Relaxed structures from a DFT study of Se on O's site in Pb2ZrTiO6 (R3m)

They can include metastable forms and reference structures, such as a clean host or a free molecule. Learned potentials proposed many of the starting structures, and made any amorphous part.

A periodic cell (O35Pb12SeTi6Zr6), relaxed in r2SCAN with forces of up to 0.19 eV/Å left:
60
Lattice="5.7339 -6.621 -4.7477 -2.867 8.2762 -4.7477 5.7339 6.621 4.7477" pbc="T T T"
O 4.18 2.46 -7.595
Ti 2.913 1.684 -6.215
O 5.747 -1.628 -5.328
O 4.357 0.881 -5.293
O 2.867 3.247 -5.203
O 4.431 5.609 -5.236
O 7.149 5.831 -5.245
Se 1.387 6.025 -5.139
Pb 5.897 3.228 -4.839
Pb 0.173 3.343 -4.801
Zr 5.651 -0.051 -3.853
Zr 8.644 4.953 -3.912
Zr 3.137 4.897 -3.666
O 3.989 -0.699 -2.963
O 4.554 3.822 -2.853
O 8.661 6.697 -2.851
O 1.472 8.869 -2.904
O 4.19 9.141 -2.895
O 7.098 -1.096 -2.816
O 5.984 1.627 -2.787
O 0.15 1.727 -2.797
O 7.214 4.025 -2.824
O 7.168 9.018 -2.768
O 1.544 4.025 -2.743
Pb 2.72 1.692 -2.575
O 3.154 6.617 -2.647
Pb 8.436 1.7 -2.483
Pb -0.041 6.586 -2.451
Pb 5.827 6.847 -2.495
Pb 5.975 -3.369 -2.443
Ti 2.495 -1.501 -1.786
Ti 8.621 -1.673 -1.458
Ti -0.007 3.294 -1.49
Ti 5.752 3.328 -1.454
Ti 2.849 8.23 -1.546
O 2.461 0.135 -0.712
O 4.107 12.518 -0.682
O 5.695 4.979 -0.589
O 4.394 7.665 -0.565
O 2.755 9.966 -0.62
O 8.491 -0.024 -0.531
O 4.399 2.382 -0.499
O 7.233 2.511 -0.545
O 10.071 2.485 -0.543
O 1.52 7.416 -0.489
O 7.237 7.38 -0.536
O 1.436 2.648 -0.425
Pb 5.894 0.195 -0.162
Pb 8.444 5.096 -0.242
Pb 2.651 4.852 -0.05
Zr 2.872 1.58 0.815
Zr 5.512 6.677 0.815
Zr 8.643 1.757 0.893
O 7.065 5.721 1.674
O 4.516 10.765 1.82
O 2.933 3.31 1.918
O 8.484 3.484 1.85
O 4.109 5.787 1.914
Pb 5.63 3.206 2.24
Pb 5.709 6.592 4.689

A periodic cell (O35Pb12SeTi6Zr6, charge +2), relaxed in r2SCAN with forces of up to 0.36 eV/Å left:
60
Lattice="5.7339 -6.621 -4.7477 -2.867 8.2762 -4.7477 5.7339 6.621 4.7477" pbc="T T T"
O 4.123 2.49 -7.63
Ti 2.886 1.702 -6.22
O 5.636 -1.623 -5.341
O 4.429 1.02 -5.279
O 2.77 3.33 -5.263
O 7.247 5.941 -5.31
O 4.563 5.512 -5.162
Se 1.783 6.605 -5.159
Pb 5.805 3.338 -5.072
Zr 5.664 -0.053 -3.885
Zr 8.598 4.954 -3.937
Zr 3.081 4.85 -3.664
O 3.887 -0.658 -3.091
O 4.093 9.071 -3.08
O 7.064 -1.235 -2.858
O 7.089 3.983 -2.875
O 0.169 1.712 -2.798
O 4.42 3.652 -2.799
O 1.367 4.177 -2.846
O 8.716 6.633 -2.761
O 7.103 8.913 -2.762
Pb 2.714 1.606 -2.664
O 1.358 8.811 -2.743
O 3.016 -3.237 -2.626
Pb 5.683 6.865 -2.555
Pb 5.877 -3.366 -2.511
Pb 8.555 1.715 -2.548
Pb -0.133 6.544 -2.546
O 3.164 6.494 -2.471
O 6.035 1.362 -2.426
Ti 2.525 -1.546 -1.747
Ti 8.578 -1.712 -1.526
Ti 0.015 3.299 -1.5
Ti 5.811 3.408 -1.53
Ti 2.769 8.207 -1.54
O 2.394 0.156 -0.747
O 8.265 -0.009 -0.62
O 5.609 4.989 -0.627
O 4.502 7.78 -0.587
O 2.777 9.969 -0.644
O 10.148 2.385 -0.482
O 7.282 2.623 -0.453
O 1.499 2.718 -0.464
O 4.386 12.431 -0.462
O 7.343 7.335 -0.418
Pb 6.073 0.527 -0.323
O 4.589 2.215 -0.325
Pb 8.511 5.182 -0.326
O 1.605 7.387 -0.317
Pb 2.677 4.942 -0.115
Pb 5.718 9.955 -0.089
Zr 2.861 1.554 0.79
Zr 5.559 6.667 0.801
Zr 8.703 1.826 0.913
O 6.967 5.511 1.777
O 4.047 5.858 1.861
O 4.353 10.612 1.864
O 3.023 3.253 1.979
Pb 5.55 3.235 2.166
Pb 5.701 6.607 4.656

A periodic cell (O35Pb12SeTi6Zr6, charge +4), relaxed in r2SCAN with forces of up to 0.26 eV/Å left:
60
Lattice="5.7339 -6.621 -4.7477 -2.867 8.2762 -4.7477 5.7339 6.621 4.7477" pbc="T T T"
O 4.155 2.511 -7.597
Ti 2.813 1.689 -6.294
O 7.115 5.601 -5.37
O 5.801 -1.706 -5.274
O 4.282 0.793 -5.309
O 2.704 3.298 -5.317
O 4.29 5.625 -5.312
Pb 5.906 3.249 -5.115
Se 1.461 7.208 -4.172
Zr 8.578 5.005 -4.007
Zr 5.722 -0.046 -3.907
Zr 3.017 4.742 -3.864
O 1.308 4.117 -2.912
O 2.731 6.665 -2.931
O 7.172 8.843 -2.854
O 4.223 8.999 -2.882
O 4.12 -0.856 -2.849
O 7.131 4.008 -2.804
O 8.716 6.64 -2.8
O 7.129 -0.936 -2.724
O 4.32 3.966 -2.673
Pb 5.646 6.922 -2.679
O 3.094 -3.338 -2.563
Pb 5.995 -3.322 -2.644
O 5.716 1.58 -2.644
Pb 8.75 1.918 -2.61
Pb 3.079 1.556 -2.486
Pb -0.411 6.276 -2.366
O 1.45 9.448 -2.37
Ti 2.622 -1.64 -1.81
Ti 8.595 -1.683 -1.554
Ti 5.799 3.403 -1.57
Ti 0.101 3.205 -1.545
Ti 2.841 8.355 -1.454
Pb 6.214 0.401 -0.658
O 4.28 7.312 -0.668
O 2.717 -0.053 -0.644
O 1.49 2.434 -0.583
O 8.512 -0.136 -0.469
O 10.164 2.349 -0.473
O 7.24 2.42 -0.501
O 5.78 4.851 -0.455
O 7.218 7.321 -0.539
O 1.476 7.448 -0.467
O 4.427 12.332 -0.468
O 4.462 2.34 -0.384
Pb 8.434 5.188 -0.375
O 3.058 9.753 -0.256
Pb 2.802 4.96 -0.155
Pb 0.02 0.141 -0.124
Pb 5.673 10.027 -0.142
Zr 2.955 1.561 0.848
Zr 5.613 6.658 0.771
Zr 8.68 1.753 0.924
O 2.751 3.39 1.783
O 7.105 5.61 1.818
Pb 5.505 3.335 1.946
O 4.179 5.674 1.885
O 5.638 8.361 1.866
O 4.323 10.759 2.034

A periodic cell (O35Pb12SeTi6Zr6, charge +1, atomic moments summing to 0.8 μB), relaxed in r2SCAN with forces of up to 0.21 eV/Å left:
60
Lattice="5.7339 -6.621 -4.7477 -2.867 8.2762 -4.7477 5.7339 6.621 4.7477" pbc="T T T"
O 4.174 2.454 -7.627
Ti 2.888 1.694 -6.219
O 5.66 -1.629 -5.331
O 4.431 0.994 -5.282
O 2.84 3.303 -5.253
O 7.235 5.919 -5.302
O 4.537 5.559 -5.152
Se 1.625 6.343 -5.158
Pb 5.791 3.341 -4.991
Pb 0.011 3.343 -4.808
Zr 5.662 -0.034 -3.864
Zr 8.593 4.951 -3.926
Zr 3.094 4.857 -3.647
O 3.905 -0.64 -3.053
O 4.188 9.077 -2.968
O 4.476 3.667 -2.87
O 7.124 4 -2.868
O 7.062 -1.195 -2.819
O 0.177 1.712 -2.806
O 1.433 4.105 -2.793
O 8.73 6.643 -2.775
O 1.439 8.828 -2.832
O 7.168 8.952 -2.772
O 2.959 -3.2 -2.737
Pb 2.729 1.623 -2.648
Pb 5.911 -3.377 -2.485
O 6.028 1.46 -2.54
Pb 8.493 1.737 -2.523
O 3.193 6.512 -2.5
Pb -0.14 6.577 -2.495
Pb 5.682 6.873 -2.54
Ti 2.494 -1.553 -1.77
Ti 8.581 -1.667 -1.489
Ti 0.007 3.295 -1.485
Ti 5.772 3.381 -1.499
Ti 2.799 8.229 -1.548
O 2.43 0.138 -0.752
O 5.604 5.023 -0.663
O 8.402 0.001 -0.589
O 4.487 7.779 -0.567
O 2.751 9.96 -0.635
O 4.289 12.429 -0.552
O 10.136 2.399 -0.505
O 7.268 2.623 -0.478
O 4.499 2.342 -0.401
O 1.464 2.688 -0.428
O 1.591 7.374 -0.379
O 7.334 7.356 -0.43
Pb 5.966 0.392 -0.276
Pb 8.492 5.14 -0.288
Pb 2.663 4.932 -0.101
Zr 2.872 1.573 0.783
Zr 5.537 6.668 0.8
Zr 8.673 1.794 0.905
O 6.974 5.526 1.712
O 4.05 5.821 1.848
O 4.405 10.649 1.835
O 2.988 3.251 1.987
Pb 5.542 3.239 2.212
Pb 5.7 6.618 4.674

A periodic cell (O35Pb12SeTi6Zr6, charge +3, atomic moments summing to 0.8 μB), relaxed in r2SCAN:
60
Lattice="5.7339 -6.621 -4.7477 -2.867 8.2762 -4.7477 5.7339 6.621 4.7477" pbc="T T T"
O 4.17 2.479 -7.578
Ti 2.818 1.703 -6.269
O 7.131 5.56 -5.391
O 2.676 3.332 -5.314
O 4.293 5.654 -5.311
O 5.795 -1.757 -5.202
O 4.219 0.829 -5.224
Pb 5.917 3.237 -5.092
Se 1.389 7.193 -4.244
Zr 8.59 5.01 -4.002
Zr 5.728 -0.046 -3.902
Zr 3.011 4.781 -3.86
O 2.697 6.687 -2.962
O 1.291 4.127 -2.899
O 4.145 -0.838 -2.805
O 7.12 4.016 -2.826
O 8.643 6.625 -2.767
O 7.188 8.872 -2.849
O 4.265 9.007 -2.827
O 7.173 -0.922 -2.74
O 5.703 1.632 -2.709
O 4.314 3.998 -2.679
Pb 5.679 6.914 -2.661
O 3.122 -3.334 -2.555
Pb 6.012 -3.32 -2.64
Pb 8.766 1.94 -2.611
Pb 3.089 1.567 -2.524
O 1.472 9.435 -2.398
Pb -0.389 6.303 -2.322
Ti 2.626 -1.645 -1.821
Ti 5.801 3.395 -1.576
Ti 8.623 -1.68 -1.535
Ti 0.106 3.216 -1.526
Ti 2.841 8.337 -1.476
O 2.663 -0.037 -0.689
Pb 6.258 0.373 -0.676
O 4.247 7.284 -0.654
O 1.491 2.427 -0.573
O 10.181 2.332 -0.464
O 7.278 2.505 -0.496
O 5.778 4.867 -0.483
O 7.173 7.348 -0.548
O 1.434 7.452 -0.49
O 4.414 12.329 -0.476
O 8.642 -0.161 -0.443
O 4.447 2.346 -0.413
Pb 8.402 5.18 -0.413
O 3.029 9.734 -0.257
Pb -0.019 0.138 -0.13
Pb 2.802 4.933 -0.145
Pb 5.683 10.018 -0.135
Zr 2.958 1.525 0.835
Zr 5.608 6.652 0.769
Zr 8.672 1.768 0.926
O 2.757 3.363 1.775
O 7.126 5.591 1.776
O 4.204 5.631 1.882
O 5.636 8.347 1.873
Pb 5.509 3.319 1.956
O 4.29 10.709 2.041

A periodic cell (O35Pb12SeTi6Zr6, charge +6), relaxed in r2SCAN with forces of up to 0.39 eV/Å left:
60
Lattice="5.7339 -6.621 -4.7477 -2.867 8.2762 -4.7477 5.7339 6.621 4.7477" pbc="T T T"
O 4.143 2.513 -7.574
Ti 2.874 1.734 -6.287
O 5.666 -1.7 -5.317
O 2.652 3.373 -5.344
O 4.185 5.817 -5.322
O 4.246 0.859 -5.205
O -1.213 5.722 -5.154
O 7.186 5.963 -5.219
Pb 5.933 3.023 -4.968
Pb 0.053 3.378 -4.89
Zr 8.555 4.923 -4.047
Se 1.359 7.316 -3.97
Zr 5.697 -0.096 -3.899
Zr 3.069 4.789 -3.849
O 1.257 4.272 -3.033
O 1.404 8.759 -2.993
O 7.235 -1.018 -2.895
O 7.189 8.805 -2.921
O 4.245 8.972 -2.853
O 7.111 4.028 -2.833
O 2.754 6.654 -2.821
O 5.801 1.582 -2.699
O 4.33 3.861 -2.74
O 8.743 6.577 -2.744
Pb 5.813 -3.243 -2.595
O 4.317 -0.938 -2.563
Pb 5.795 6.856 -2.63
O 3.157 -3.353 -2.534
Pb 3.131 1.632 -2.485
Pb 8.708 1.751 -2.532
Pb -0.492 6.181 -2.373
Ti 2.677 -1.69 -1.78
Ti -0.013 3.18 -1.552
Ti 8.576 -1.681 -1.515
Ti 5.785 3.375 -1.516
Ti 2.951 8.271 -1.515
Pb 6.169 0.354 -0.661
O 2.668 9.929 -0.676
O 8.491 0.014 -0.601
O 1.504 2.538 -0.62
O 7.177 7.349 -0.595
O 10.15 2.351 -0.496
O 7.241 2.484 -0.488
O 5.801 4.896 -0.483
Pb 8.346 5.133 -0.526
O 4.246 7.386 -0.547
O 1.44 7.46 -0.485
O 2.921 -0.135 -0.352
O 4.428 2.371 -0.438
Pb 2.809 5.191 -0.179
Zr 2.745 1.773 0.784
Zr 5.696 6.68 0.819
Zr 8.635 1.725 0.936
O 4.235 5.683 1.861
O 7.202 5.654 1.871
O 5.736 8.38 1.886
Pb 5.471 3.457 1.986
O 4.29 10.677 1.963
O 3.02 3.262 2.075
Pb 5.654 6.606 4.637

A periodic cell (O35Pb12SeTi6Zr6), relaxed in r2SCAN with forces of up to 0.19 eV/Å left:
60
Lattice="5.7339 -6.621 -4.7477 -2.867 8.2762 -4.7477 5.7339 6.621 4.7477" pbc="T T T"
O 4.097 2.549 -7.651
Ti 2.77 1.74 -6.331
O 4.214 0.819 -5.565
O 7.445 5.544 -5.4
O 1.564 5.856 -5.424
O 5.608 -1.727 -5.2
O 2.785 3.259 -5.167
Pb 5.971 3.368 -5.005
O 4.703 5.579 -4.945
O 6.072 8.012 -4.922
Pb 0.148 3.362 -4.838
Zr 5.42 0.188 -4.147
Zr 2.972 4.984 -3.924
Zr 8.735 5.007 -3.871
O 4.012 -0.71 -2.958
O 5.569 1.896 -3.026
O 8.38 6.781 -2.98
O 1.273 4.215 -2.881
O 7.009 4.213 -2.886
O 2.751 6.728 -2.895
O 4.167 9.096 -2.758
Pb 5.472 -3.326 -2.692
Pb 0.253 6.723 -2.657
O 1.373 9.015 -2.722
O 7.167 9.212 -2.708
Pb 8.659 1.832 -2.623
Pb 5.881 6.523 -2.57
Se 7.073 -0.758 -2.492
Pb 2.838 1.829 -2.476
O 4.169 4.119 -2.542
Ti 5.681 3.299 -1.571
Ti 2.888 -1.592 -1.538
Ti -0.007 3.376 -1.497
Ti 2.909 8.276 -1.502
Ti 8.866 -1.793 -1.301
O 7.204 2.349 -0.671
O 1.507 2.566 -0.584
O 1.371 7.307 -0.622
O 2.89 -0.056 -0.479
O 4.394 2.34 -0.501
O 10.141 2.315 -0.527
O 4.179 7.283 -0.477
O 7.17 7.397 -0.541
O 4.469 12.27 -0.514
O 5.816 4.831 -0.425
O 2.797 9.715 -0.309
Pb 5.538 0.12 -0.089
Pb 8.468 4.944 -0.118
Pb 2.853 5.097 -0.143
Zr 8.53 1.582 0.815
Zr 2.82 1.739 0.913
Zr 5.722 6.646 0.856
O 8.696 3.412 1.762
O 5.811 8.382 1.862
O 2.988 3.388 1.98
O 7.146 5.621 1.962
O 4.34 5.702 2.033
O 4.306 10.628 2.016
Pb 5.818 3.497 2.091
Pb 5.71 6.752 4.58

A periodic cell (O35Pb12SeTi6Zr6, charge +2), relaxed in r2SCAN with forces of up to 0.18 eV/Å left:
60
Lattice="5.7339 -6.621 -4.7477 -2.867 8.2762 -4.7477 5.7339 6.621 4.7477" pbc="T T T"
O 4.282 2.322 -7.496
Ti 2.738 1.644 -6.305
O 5.601 -1.515 -5.463
O 2.741 3.342 -5.304
O 1.471 5.965 -5.221
Pb 5.912 3.426 -5.14
O 4.463 5.837 -5.081
O 7.378 5.903 -5.149
O 3.765 0.789 -4.978
Zr 5.514 0.298 -4.306
Zr 2.922 4.931 -4.011
Zr 8.651 4.932 -3.832
Se 7.298 -0.988 -2.979
O 1.611 9.061 -3.017
O 1.666 -0.773 -2.893
O 7.279 9.157 -2.875
O 3.079 -3.114 -2.82
O 5.648 1.747 -2.791
O 7.112 4.088 -2.806
O 1.389 4.169 -2.797
Pb 0.278 6.521 -2.794
Pb 5.53 -3.495 -2.654
O 5.418 -1.009 -2.691
O 4.33 4.186 -2.694
O 2.782 6.659 -2.721
O 8.451 6.677 -2.724
Pb 2.565 1.561 -2.608
O 4.299 9.105 -2.639
Pb 8.611 1.785 -2.472
Pb 5.78 6.514 -2.478
O 0.271 11.377 -2.453
Ti 5.662 3.213 -1.632
Ti 2.901 8.271 -1.561
Ti 2.745 -1.724 -1.46
Ti -0.058 3.392 -1.483
Ti 8.792 -1.683 -1.212
O 3.042 0.055 -0.678
Pb 2.922 4.73 -0.716
O 1.179 7.702 -0.74
O 6.899 7.626 -0.58
O 2.649 9.992 -0.585
O 7.201 2.534 -0.511
O 10.109 2.499 -0.46
O 5.854 5.036 -0.525
O 8.788 0.003 -0.367
O 1.461 2.639 -0.433
O 4.349 2.663 -0.379
O 4.395 12.475 -0.388
Pb 5.537 -0.058 -0.291
Pb 8.309 4.889 -0.255
O 4.111 7.51 -0.343
Pb 11.334 0.056 -0.063
Pb 5.771 9.733 -0.123
Zr 2.814 1.634 0.869
Zr 8.499 1.674 0.888
Zr 5.587 6.549 0.896
O 4.352 10.538 1.902
O 4.11 5.707 1.976
O 5.85 8.315 1.967
Pb 5.487 3.108 2.073

A periodic cell (O35Pb12SeTi6Zr6, charge +4), relaxed in r2SCAN with forces of up to 0.21 eV/Å left:
60
Lattice="5.7339 -6.621 -4.7477 -2.867 8.2762 -4.7477 5.7339 6.621 4.7477" pbc="T T T"
O 4.098 2.511 -7.631
Ti 2.843 1.646 -6.335
O 2.669 3.333 -5.363
O 4.31 5.723 -5.354
O 5.777 -1.738 -5.252
O 7.135 5.545 -5.277
O 4.192 0.891 -5.245
O 1.424 5.884 -5.17
Pb 0.241 3.297 -5.05
Pb 5.968 3.295 -4.861
Pb 2.461 8.057 -4.634
Zr 5.529 -0.028 -4.152
Zr 3.007 4.874 -3.962
Zr 8.687 5.054 -3.907
O 4.379 3.893 -2.893
O 1.336 4.081 -2.857
O 7.135 9.008 -2.891
O 4.276 -0.964 -2.843
O 7.123 3.998 -2.797
O 2.755 6.649 -2.836
O 8.474 6.718 -2.824
O 1.429 9.026 -2.807
O 4.149 9.021 -2.834
O 5.777 1.555 -2.701
Pb 0.233 6.418 -2.644
Pb 5.849 6.774 -2.576
Pb 5.738 -3.383 -2.548
Pb 3.009 1.678 -2.425
Se 7.119 0.546 -1.777
Ti 2.904 -1.698 -1.568
Ti 8.784 -1.861 -1.506
Ti 0.089 3.285 -1.536
Ti 5.769 3.446 -1.485
Ti 2.888 8.24 -1.477
O 5.547 5.086 -0.657
O 1.374 2.337 -0.593
O 9.988 2.461 -0.568
O 7.061 7.518 -0.587
O 8.664 -0.22 -0.495
O 2.996 0.011 -0.542
O 4.246 2.579 -0.509
O 1.393 7.391 -0.507
O 4.331 12.436 -0.499
O 4.184 7.443 -0.419
O 2.811 9.784 -0.354
Pb 0.027 0.136 -0.151
O 7.053 2.908 -0.178
Pb 8.624 4.769 -0.197
Pb 3.067 4.969 -0.223
Zr 8.561 1.607 0.751
Zr 2.834 1.711 0.878
Zr 5.806 6.566 0.852
Pb 3.364 8.611 1.74
O 2.592 3.522 1.797
O 7.241 5.623 1.879
O 4.176 5.658 1.86
O 5.621 8.324 1.895
O 8.623 3.277 2.024
O 4.322 10.67 1.965
Pb 6.024 3.253 2.112

A periodic cell (O35Pb12SeTi6Zr6, charge +1, atomic moments summing to 0.8 μB), relaxed in r2SCAN:
60
Lattice="5.7339 -6.621 -4.7477 -2.867 8.2762 -4.7477 5.7339 6.621 4.7477" pbc="T T T"
O 4.269 2.433 -7.472
Ti 2.841 1.778 -6.404
Ti 6.036 6.467 -6
O 3.942 0.616 -5.371
O 1.483 5.744 -5.352
O 7.306 5.36 -5.285
O 5.687 -1.759 -5.143
O 2.797 3.179 -5.083
Pb 0.25 3.269 -4.973
O 4.587 5.649 -5.02
Pb 5.951 3.362 -4.931
O 6.072 7.987 -4.876
Zr 5.439 0.165 -4.187
Zr 2.954 5.007 -4.026
Zr 8.762 5.064 -3.867
O 4.209 -0.919 -2.873
O 5.516 1.755 -2.92
O 8.331 6.779 -2.934
Pb 5.398 -3.119 -2.785
O 1.324 4.07 -2.811
O 7.058 4.072 -2.794
Pb 0.23 6.88 -2.782
O 1.496 9.038 -2.849
Se 7.383 -0.682 -2.737
Pb 8.812 1.957 -2.704
O 2.687 6.564 -2.701
O 4.263 8.94 -2.712
O 7.189 9.247 -2.666
Pb 2.923 1.892 -2.572
O 4.181 4.065 -2.591
Pb 5.862 6.737 -2.606
Ti 5.757 3.322 -1.564
Ti 2.862 -1.573 -1.542
Ti 0.042 3.398 -1.538
Ti 2.891 8.314 -1.513
Pb 2.919 5.112 -0.656
O 1.191 7.52 -0.678
O 7.084 2.291 -0.559
O 6.968 7.488 -0.561
O 4.348 12.379 -0.551
O 4.334 2.312 -0.519
O 10.087 2.332 -0.498
O 1.424 2.446 -0.534
O 2.944 -0.102 -0.425
O 5.699 4.794 -0.359
O 4.044 7.219 -0.374
O 2.883 9.704 -0.283
Pb 5.527 0.253 -0.233
Pb 8.491 5.032 -0.145
Zr 8.543 1.626 0.805
Zr 5.7 6.634 0.843
Zr 2.821 1.821 0.891
O 8.64 3.376 1.828
O 7.285 5.734 1.887
O 5.604 8.361 1.896
O 2.948 3.449 1.987
Pb 5.811 3.534 2.111
O 4.286 10.704 2.097
O 4.599 5.633 2.332
Pb 5.687 6.838 4.387

A periodic cell (O35Pb12SeTi6Zr6, charge +3, atomic moments summing to 0.8 μB), relaxed in r2SCAN with forces of up to 0.21 eV/Å left:
60
Lattice="5.7339 -6.621 -4.7477 -2.867 8.2762 -4.7477 5.7339 6.621 4.7477" pbc="T T T"
O 4.119 2.539 -7.594
Pb 2.349 4.661 -7.194
Ti 2.865 1.621 -6.275
O 2.714 3.295 -5.257
O 4.259 0.882 -5.231
O 1.377 5.776 -5.247
O 4.362 5.854 -5.211
O 5.842 -1.76 -5.049
O 7.172 5.941 -5.022
Pb 5.934 3.458 -4.904
Pb 0.129 3.255 -4.842
Zr 5.586 0.167 -3.981
Zr 2.947 5.02 -4.034
Zr 8.747 4.998 -3.815
Se 7.234 -2.23 -3.684
O 4.242 -0.84 -2.762
O 1.394 4.04 -2.786
O 4.277 4.049 -2.787
O 7.034 4.209 -2.815
O 2.73 6.695 -2.807
O 1.341 9.021 -2.788
O 7.118 9.028 -2.792
O 4.051 9.178 -2.843
O 5.831 1.713 -2.73
O 8.542 6.716 -2.729
Pb 8.812 1.612 -2.581
Pb 0.229 6.838 -2.643
Pb 2.915 1.882 -2.538
Pb 6.039 6.581 -2.545
Ti 0.036 3.269 -1.589
Ti 2.873 -1.543 -1.466
Ti 5.814 3.279 -1.531
Ti 2.86 8.382 -1.484
Ti 8.798 -1.645 -1.342
Pb 3.293 5.274 -0.864
O 1.381 2.182 -0.716
O 8.281 0.07 -0.64
O 10.062 2.398 -0.504
O 4.288 2.466 -0.523
O 5.637 5.008 -0.528
O 1.405 7.466 -0.492
O 4.204 7.502 -0.505
O 7.14 7.473 -0.5
O 2.722 9.981 -0.48
O 4.307 12.383 -0.521
O 7.136 2.663 -0.42
O 2.843 -0.083 -0.346
Pb 0.163 0.126 -0.159
Pb 5.665 0.074 -0.127
Pb 8.626 4.866 -0.038
Zr 8.537 1.563 0.773
Zr 2.843 1.794 0.865
Zr 5.754 6.591 0.886
O 5.609 8.405 1.832
O 8.572 3.372 1.881
O 7.212 5.718 1.965
O 4.143 5.935 2.044
O 4.379 10.733 2.077
Pb 5.987 3.32 2.24
O 3.027 3.429 2.203

A periodic cell (O35Pb12SeTi6Zr6, charge +6), relaxed in r2SCAN with forces of up to 0.27 eV/Å left:
60
Lattice="5.7339 -6.621 -4.7477 -2.867 8.2762 -4.7477 5.7339 6.621 4.7477" pbc="T T T"
O 4.078 2.554 -7.635
Ti 2.832 1.676 -6.296
O 1.775 5.959 -5.495
O 4.256 0.901 -5.326
O 7.298 5.8 -5.3
O 2.698 3.288 -5.237
O -1.214 5.726 -5.192
O 4.29 5.924 -5.225
O 5.745 -1.727 -5.15
Pb 6.058 3.257 -4.952
Zr 5.569 0.099 -4.148
Zr 8.755 4.972 -3.862
Zr 2.913 4.856 -3.832
Pb 5.397 -3.741 -3.042
O 7.024 4.218 -2.864
O 1.198 4.258 -2.924
O 2.649 6.777 -2.905
O 8.54 6.75 -2.879
O 4.049 9.163 -2.905
O 5.78 1.744 -2.85
O 7.137 9.07 -2.839
O 4.323 -0.764 -2.704
Pb 8.92 1.673 -2.682
Pb 0.181 6.692 -2.719
O 1.319 9.185 -2.686
O 4.234 4.035 -2.636
Pb 5.962 6.498 -2.549
Pb 3.034 1.644 -2.441
Ti 8.963 -1.669 -1.577
Ti 2.829 -1.591 -1.607
Ti 5.861 3.269 -1.634
Ti 0.079 3.38 -1.589
Se 5.989 -1.436 -1.466
Ti 2.915 8.218 -1.439
O 8.475 -0.037 -0.721
O 1.494 2.479 -0.646
O 7.128 7.463 -0.597
O 7.229 2.607 -0.537
O 5.686 4.958 -0.521
O 4.274 7.419 -0.543
O 1.466 7.453 -0.454
O 2.83 9.891 -0.458
O 2.976 -0.079 -0.368
O 4.414 2.371 -0.417
O 10.132 2.43 -0.436
Pb 3.203 5.004 -0.352
Pb 8.684 4.682 -0.319
Pb 0.178 -0.067 -0.152
Pb 5.906 9.775 -0.247
Pb 5.363 0.445 0.267
Zr 8.535 1.478 0.67
Zr 5.87 6.611 0.824
Zr 2.718 1.881 0.934
O 4.173 5.86 1.836
O 5.679 8.407 1.824
O 8.642 3.385 1.87
O 2.667 3.647 1.885
O 7.264 5.792 2.05
Pb 6.068 3.234 2.223
O 4.217 10.675 2.175

A periodic cell (O35Pb12SeTi6Zr6, charge +5, atomic moments summing to 0.8 μB), relaxed in r2SCAN with forces of up to 0.38 eV/Å left:
60
Lattice="5.7339 -6.621 -4.7477 -2.867 8.2762 -4.7477 5.7339 6.621 4.7477" pbc="T T T"
O 4.1 2.524 -7.617
Ti 2.85 1.693 -6.303
O 1.747 5.987 -5.454
O 4.242 0.878 -5.315
O 7.259 5.771 -5.261
O 4.299 5.871 -5.259
O 2.695 3.28 -5.225
O 5.704 -1.758 -5.098
Pb 6.106 3.272 -5.007
Zr 5.574 0.108 -4.142
Zr 8.78 4.974 -3.87
Zr 2.933 4.882 -3.827
Pb 5.476 -3.763 -3.171
O 1.26 4.212 -2.871
O 8.526 6.733 -2.865
O 5.722 1.712 -2.787
O 7.067 4.186 -2.815
O 2.716 6.723 -2.804
O 7.131 9.052 -2.812
O 4.123 9.172 -2.769
O 4.258 -0.771 -2.745
Pb 8.944 1.672 -2.687
O 4.286 4.057 -2.693
Pb 0.26 6.832 -2.73
O 1.308 9.144 -2.691
Pb 6.009 6.516 -2.571
Pb 3.043 1.674 -2.456
Ti 5.852 3.301 -1.652
Ti 8.957 -1.674 -1.558
Ti 2.837 -1.561 -1.622
Se 5.985 -1.562 -1.567
Ti 0.084 3.398 -1.625
Ti 2.951 8.216 -1.472
O 8.457 -0.056 -0.68
O 1.362 2.43 -0.56
O 7.116 7.478 -0.591
O 4.251 2.508 -0.467
O 10.02 2.45 -0.475
O 5.662 4.979 -0.531
O 4.258 7.44 -0.479
O 1.427 7.478 -0.46
O 4.494 12.34 -0.475
O 2.832 -0.054 -0.408
O 7.084 2.553 -0.43
Pb 3.214 4.985 -0.36
O 2.799 9.886 -0.424
Pb 8.729 4.685 -0.3
Pb 5.936 9.768 -0.292
Pb 0.277 -0.069 -0.206
Pb 5.525 0.573 0.124
Zr 8.548 1.478 0.708
Zr 5.857 6.616 0.812
Zr 2.776 1.871 0.924
O 8.623 3.382 1.87
O 2.662 3.634 1.896
O 4.173 5.857 1.862
O 5.668 8.397 1.851
O 7.228 5.755 2.026
Pb 6.128 3.247 2.21
O 4.253 10.684 2.152
